First-principles data

Ca1 Se2 (space group C2/c, No. 15); DFT-r2SCAN (remark: doubtful); εs 17.2
TiIrGa5 (space group P4/mmm); BEEF-vdW; volume per atom 16.8 Å³/atom
Ge1 O4 Ti1 (space group Cc, No. 9); r2SCAN+D3(BJ); E_f -2.44 eV per atom
ordered K0.5Rb0.5AgO2 (space group Amm2, No. 38); r2SCAN+D4; highest Γ-point phonon frequency of the simulation cell 597.7 cm^-1; RbAgO2–KAgO2 mixing energy (Cmcm endmembers as reference) 6.421 meV/atom
half-Heusler VCoGe; DFT-PBEsol; Poisson's ratio (Hill) 0.290; longitudinal sound velocity vl (polycrystalline) 6.571 km s⁻¹; vt (polycrystal) 3.570 km s⁻¹; Debye temperature (elastic) 498.8 K
In1 Zr3 (space group Pmmm, No. 47); WC (remark: without LO-TO splitting); ω_max(Γ) 189 cm^-1
θ-manganese mononitride (space group I4/mmm, No. 139), +2.4% biaxial strain in the (001) plane, other dimensions held; DFT (LDA); DOS within ~0.4 eV of EF 0.535 states/eV per atom; max. atomic spin moment ms 3.083 Bohr magnetons; vs experiment: unstrained MnN (θ, tetragonally distorted rocksalt, I4/mmm): ordered moment 3.3 μB (for Mn, 298 K, neutron powder diffraction)
rock salt magnesium selenide; DFT-PBEsol; calculated E_gap 1.77 eV; vs experiment: MgSe (zinc blende, F-43m): band gap 4.05 eV (300 K)
Au3 Cs1 S2 (space group P-3m1, No. 164); DFT-HSE06; crystal density 6.641 g/cm^3; average nearest-neighbour interatomic distance 2.589 Å; lattice parameter a 6.381 Å; lattice constant c 5.587 Å; mean S-site bond distance (CN = 3) 2.320 Å; vs experiment: a = 6.192 Å (single crystal, single-crystal diffraction)
ordered MgS0.25Te0.75 (space group R3m, No. 160); PET-OMat-S (machine-learned potential); E_f -0.97 eV per atom
As1 O8 Sb1 V2 (space group P2, No. 3); DFT-HSE06; min. optical phonon freq. at Γ (imag. as negative) -242.3 cm^-1
NbNiSn (space group F-43m), at 1.5 GPa; DFT-PBEsol; min. optical phonon freq. at Γ (imag. as negative) 198.4 cm^-1
Cu3 Ni2 Zn1 (space group P6/mmm, No. 191); AM05; volume per atom 12.4 Å³/atom
Al1 Co4 Ge1 In2 (space group Pmmm, No. 47); GAM; calculated E_gap 0.00 eV
F2 Li1 Mn3 S4 (space group P-3m1, No. 164), +1% uniaxial strain along [11-20]; DFT (LDA); calculated E_gap 0.00 eV
hcp Ru (space group P63/mmc); DFT-r2SCAN; DOS within ~0.2 eV of EF 0.786 states/eV per atom; Fermi-surface average of vF 6.679 10⁵ m/s; polycrystalline shear modulus in the Voigt-Reuss-Hill approximation 212.2 GPa; E_Hill 527.1 GPa; elastic stiffness coefficient c11 614.5 GPa; elastic stiffness coefficient c12 194.3 GPa; vs experiment: shear modulus 168.6 GPa, Young's modulus 410 GPa (polycrystal, as cast), C11 576.3 GPa, C12 187.4 GPa (hexagonal, single crystal, 293 K, ultrasonic)